DFT results

## In3PAsSb in Imm2, #44
DFT-r2SCAN results
cell volume per atom: 30 Å³/atom

## TaVN2 in P3m1, #156
PET-MAD-S 1.6 (machine-learned potential) results
cell volume per atom: 12 Å³/atom

## Ba3SiO5 in I4/mcm, #140
SevenNet-0 (machine-learned potential) results
cell volume per atom: 17 Å³/atom
observed: volume 16.62 Å³/atom (diffraction)

## KRb2Au3Sb2 in R-3m, #166
DFT (LDA) results
cell volume per atom: 29 Å³/atom

## Hf4N3 in R3m, #160
DFT-PBE results
cell volume per atom: 13 Å³/atom

## CoB4 in Pnnm
DFT-PBEsol results
cell volume per atom: 7 Å³/atom

## rock-salt HfN
DFT-PBEsol results
cell volume per atom: 11 Å³/atom
observed: volume 11.53 Å³/atom (diffraction)

## ordered Mg0.5Zn0.5O in P4/mmm, #123
DFT-PBEsol results
cell volume per atom: 10 Å³/atom

## LiMnPO4 in I-4
DFT-PBEsol results
cell volume per atom: 12 Å³/atom
observed: LiMnPO4 (Pnma): volume 10.81 Å³/atom (diffraction)

## ordered Hg0.5Zn0.5Te in R3m, #160
DFT-PBEsol results
cell volume per atom: 31 Å³/atom

## RuCoNi in P21/m, #11
MACE-MPA-0 (machine-learned potential) results
cell volume per atom: 12 Å³/atom

## SnSb in P4/mmm, #123
PET-MAD-S 1.6 (machine-learned potential) results
cell volume per atom: 29 Å³/atom
observed: SnSb (Fm-3m): volume 28.79 Å³/atom (diffraction)

## FePt2Ni in R3m
PET-OMat-S (machine-learned potential) results
cell volume per atom: 14 Å³/atom

## ordered PdGe0.5Si0.5 in P21/m, #11
DFT-PBE results
cell volume per atom: 16 Å³/atom

## ordered In0.5Al0.375Ga0.125S0.25Se0.75 in P3m1, #156
PET-OMat-S+D3(BJ) (machine-learned potential) results
cell volume per atom: 26 Å³/atom

## SnGe3 in R3m
DFT-PBE results
cell volume per atom: 27 Å³/atom